Measurements on unstrained SnSb (Fm-3m) find a volume of 28.79 Å³/atom (diffraction). Calculations on rock-salt SnSb (Fm-3m) (-1% uniaxial strain along [001]) with SCAN yield a cell volume per atom of 28 A^3/atom.

Experiment gives Ge (Fd-3m) a volume of 22.64 Å³/atom (298 K, diffraction). With GFN1-xTB (tight binding), we obtain for Ge (Ia-3) a cell volume per atom of 23 A^3/atom.

When WP (Pnma) is measured, the volume is 14.39 Å³/atom (diffraction). Calculations on WP (P-6m2) with BLYP yield a cell volume per atom of 15 A^3/atom.

In experiments on unstrained TiO2 (I41/amd), the volume is 11.17 Å³/atom (diffraction). Calculations on anatase TiO<sub>2</sub> (I4<sub>1</sub>/amd) (+1% [110] uniaxial strain) with PET-OMat-S+D3(BJ) (machine-learned potential) yield a cell volume per atom of 12 A^3/atom.

With DFT-PBE, we obtain for TiSnSi2O8 (Imm2) a cell volume per atom of 10 A^3/atom.

With DFT-PBEsol, we obtain for BaCrSb2 (I4/mmm) a cell volume per atom of 29 A^3/atom.

With DFT-PBE, we obtain for Pb<sub>2</sub>BiTaO<sub>6</sub> (Fm-3m) a cell volume per atom of 16 A^3/atom.

With PET-OMAD-S (machine-learned potential), we obtain for Ca<sub>2</sub>Zn<sub>3</sub>Se<sub>2</sub>Te<sub>3</sub> (R3m) a cell volume per atom of 30 A^3/atom.

With PET-OMAD-S (machine-learned potential), we obtain for IrPtGeSi (Pm) (ε<sub>biax</sub> = +2.4% in the (001) plane) a cell volume per atom of 15 A^3/atom.

As measured, unstrained GaN (P63mc) has a volume of 11.52 Å³/atom (diffraction). Calculations on wurtzite GaN (ε<sub>biax</sub> = +1.5% in the (11-20) plane) with PET-MAD-S 1.6 (machine-learned potential) yield a cell volume per atom of 12 A^3/atom.

When unstrained YSi2 (P6/mmm) is measured, the volume is 17.71 Å³/atom (diffraction). Calculations on hexagonal YSi<sub>2</sub> (ε<sub>biax</sub> = +2% in the (0001) plane) with DFT (LDA) yield a cell volume per atom of 19 A^3/atom.

As measured, MgCu2 (Fd-3m) at ambient pressure has a volume of 14.42 Å³/atom (diffraction). Calculations on MgCu2 (Fd-3m) (at 5 GPa) with RPBE yield a cell volume per atom of 14 A^3/atom.